[GGA-PBEsol] ordered Zr0.8Hf0.2O2 in R-3m: calculated lowest direct band-gap energy E_dir = 3.711 eV
[r²SCAN] CrSi2 in I4/mmm: θD^el = 880.0 K; vs experimental value: CrSi2 (P6222): Debye temperature = 793 K (single crystal, from elastic constants, from the single-crystal elastic constants of Nakamura)
[PW91] ZnFeO2 in P4/mmm: N(EF) = 0.611 states/eV per atom, average electron speed at the Fermi level = 2.111 10⁵ m/s, spin polarisation of the electronic states near the Fermi level = -95.28 %, maximum atom-resolved spin moment = 3.517 μB
[PET-OMat-S (machine-learned potential)] ordered AlAs0.25Sb0.75 in R3m: Voigt–Reuss–Hill shear modulus = 29.70 GPa, Young's modulus E in the Hill approximation = 74.85 GPa, c11 = 95.91 GPa, c12 = 32.72 GPa, c13 = 26.16 GPa, c33 = 106.5 GPa
[HSEsol] YGaAl2N4 in P3m1: calculated lowest direct band-gap energy E_dir = 3.469 eV
[PET-OMAD-S+D3(BJ) (machine-learned potential)] NaVSeS in P-6m2: Voigt–Reuss–Hill shear modulus = 52.70 GPa, Young's modulus E in the Hill approximation = 129.5 GPa, c11 = 154.1 GPa, c12 = 48.23 GPa, c13 = 40.36 GPa, c33 = 151.2 GPa
[mBJ] SnO2 in P6222: calculated E_gap = 3.72 eV; vs experimental value: SnO2 (rutile, P42/mnm): band gap = 3.7 eV
[PBE+D3(BJ)] Sn5CdO6 in Pm: electronic DOS in a window of about ±0.4 eV centered on the Fermi energy = 0.101 states/eV per atom
[PET-MAD-S 1.6 (machine-learned potential)] Ru3AuAlB7 in Pm: E_f = -0.04 eV/atom
[LDA (VWN)] TaW3 in Ama2: electronic DOS in a window of about ±0.2 eV centered on the Fermi energy = 0.645 states/eV per atom
[GGA-PBEsol] Al6P5As in C222: calculated lowest direct band-gap energy E_dir = 1.399 eV
[PBE+U] RbGdPdO3 in C2/m: lattice constant a = 13.22 Å, b = 3.940 Å, unit-cell parameter c = 7.859 Å, β (conventional cell) = 104.2 deg